Calculated properties

trigonal Mg5Hg3S7Se (P3m1, No. 156), under biaxial strain of +2% in the (0001) plane | r²SCAN | V/N: 24.8 Å³/atom
Ni3C (P6322), +0.75% biaxial strain in the (10-10) plane | GGA-PBEsol | calculated bandgap: 0.00 eV
tetragonal Al3VTi4 (I4/mmm, No. 139), cell parameters taken from Ti4VGa3 | r²SCAN | bulk modulus B: 144 GPa
rhombohedral Co3W (R-3m, No. 166) | MACE-MPA-0 (machine-learned potential) | V/N: 11.6 Å³/atom [experiment: Co3W (P63/mmc): volume 11.69 Å³/atom (diffraction)]
orthorhombic Co2Ca2SiN (Immm, No. 71) | r²SCAN | V/N: 16.5 Å³/atom
1T-PtSe2 (P-3m1, No. 164) | HSE | calculated bandgap: 0.00 eV [experiment: PtSe2 (1T, P-3m1): band gap 0.62 eV (film, bilayer, scanning tunneling spectroscopy)]
monoclinic Sn7Si (Cm, No. 8) | SCAN | electronic density of states near the Fermi level (within about 0.2 eV): 0.064 states/eV per atom
C16H22O8 (P-1) | LDA (remark: doubtful) | hole eff. mass (directional harmonic avg.): 2.533 m_e
trigonal WTaSi3C5 (P3m1, No. 156) | GGA-PBEsol | electronic density of states near the Fermi level (within about 0.2 eV): 0.239 states/eV per atom
monoclinic CCl3F3Ge (C2/m, No. 12) | B3PW91 | calculated bandgap: 6.59 eV
tetragonal Al2CuSbSe2 (I-4m2, No. 119) | PET-MAD-S 1.6 (machine-learned potential) | bulk modulus B: 60 GPa
orthorhombic PbNb6Ti (Amm2, No. 38) | GGA-PBEsol | electronic density of states near the Fermi level (within about 0.2 eV): 1.029 states/eV per atom
Ba2Na2Te2Se (C2/m) | HSE | calculated bandgap: 2.72 eV
monoclinic Cd2Ag3AsO6 (C2/m, No. 12), +3.6% shear, axes [010] and [100] | HSE | calculated bandgap: 1.36 eV
cubic Ir2FeZn (Fm-3m, No. 225) | PET-OMat-S (machine-learned potential) | formation enthalpy: -0.11 eV atom⁻¹
Pb2CoPO6 (Fm-3m) | MACE-MPA-0 (machine-learned potential) | minimum optical phonon frequency ω_min at the Γ point (imaginary modes negative): -74.16 cm^-1